Calculated properties

CsRbTiF6 (P3m1) by PET-MAD-S 1.6 (machine-learned potential) → average volume per atom 17.2 A^3/atom
CoNi₂Ge₆ (Immm, no. 71) by PET-OMat-S (machine-learned potential) → average volume per atom 15.3 A^3/atom
Mn2STe (P21/m), -1.6% uniaxial strain along [001] by GGA-PBE → average volume per atom 20.0 A^3/atom
ordered Sn₀.₅Ge₀.₅ (I-4m2, no. 119) by GFN1-xTB (tight binding) → average volume per atom 20.0 A^3/atom
WTa₆ (Fmmm, no. 69) by EAM (force field) → average volume per atom 17.6 A^3/atom
α-WB by GGA-PBEsol → average volume per atom 10.3 A^3/atom; vs experiment: volume 10.27 Å³/atom (diffraction)
Bi₄SbO₄Br (C2/m, no. 12) by PBE+D3(BJ) → average volume per atom 20.5 A^3/atom
LiMnSbO₄ (P4₃22, no. 95) by PBE+U → average volume per atom 12.2 A^3/atom
MgLiF₃ (Pm-3m, no. 221) by PET-MAD-S 1.6 (machine-learned potential) → average volume per atom 11.5 A^3/atom
Co₃NiSi₈ (C2/m, no. 12), +1.6% biaxial strain in the (100) plane by PET-OMat-S (machine-learned potential) → average volume per atom 13.1 A^3/atom
ordered SrHf₀.₅Zr₀.₅O₃ (P4/mmm, no. 123) by GGA-PBEsol → average volume per atom 14.0 A^3/atom
Pb11Bi (Pmm2) by GGA-PBEsol → average volume per atom 29.8 A^3/atom
LiCoF₄ (P2₁/c, no. 14) by MACE-MPA-0 (machine-learned potential) (remark: not the ground state) → average volume per atom 11.7 A^3/atom; vs experiment: volume 10.61 Å³/atom (diffraction)
ordered Ge₀.₅Si₂.₅N₄ (Pm, no. 6), -2.25% biaxial strain in the (100) plane by LDA → average volume per atom 10.3 A^3/atom
ordered CdS₀.₂₅Se₀.₇₅ (P3m1, no. 156) by Stillinger-Weber (force field) → average volume per atom 26.9 A^3/atom
MgTi₄O₈ (R-3m, no. 166) by MACE-MPA-0 (machine-learned potential) → average volume per atom 11.6 A^3/atom
Ta₄Ag (I4/mmm, no. 139) by SevenNet-l3i5 (machine-learned potential) (remark: doubtful: it relaxed to a cell whose proportions differ from the given one's by over 8%) → average volume per atom 18.3 A^3/atom
ordered Mg₀.₂₅Zn₀.₇₅O (P3m1, no. 156), -2.4% biaxial strain in the (11-20) plane by GGA-PBEsol → average volume per atom 11.6 A^3/atom
ordered Sn₀.₅Ge₀.₂₅Si₀.₂₅ (Pmm2, no. 25), -1.5% biaxial strain in the (001) plane by LDA → average volume per atom 26.0 A^3/atom
ordered AlP₀.₅As₀.₂₅Sb₀.₂₅ (Amm2, no. 38) by PET-OMat-S (machine-learned potential) → average volume per atom 23.7 A^3/atom
GeSb₂Se₂Te₂ (Imm2, no. 44) by SevenNet-l3i5 (machine-learned potential) → average volume per atom 30.0 A^3/atom
Pb4AsTe2Br (P1), P1 order by GGA-PBE → average volume per atom 33.8 A^3/atom
Y2PF3 (Cmmm), at 2 GPa by GGA-PBEsol → average volume per atom 22.6 A^3/atom
MnPtAgPb (P-43m, no. 215) by SevenNet-0 (machine-learned potential) → average volume per atom 19.0 A^3/atom